compound	space group	system	experiment	method	remark	result
Sr2SnO4	Pbam	-	Sr2SnO4 (Cmce): optical gap 4.6 eV (roughly, at an unstated temperature, by optical absorption)	DFT-HSE06	-	calculated Eg 4.20 eV
CuGe2As3	Cc	(001) surface	-	DFT-r2SCAN	on the As side of (001), next to As	dissociative adsorption barrier of gas-phase H₂ (r2SCAN) 0.45 eV; r2SCAN energy of H₂ fragments coadsorbed on neighboring sites -1.03 eV; r²SCAN transition state energy for dissociative chemisorption of H₂ 0.45 eV
4H(a)-TaSe₂	-	-	TaSe2 (phase not stated): band gap 0 eV (a metal, no gap)	rev-vdW-DF2	-	calculated Eg 0.00 eV
(150) Ga₂Ag₄Ba surface	Cmmm	-	-	DFT-r2SCAN	-	electron work function 3.52 eV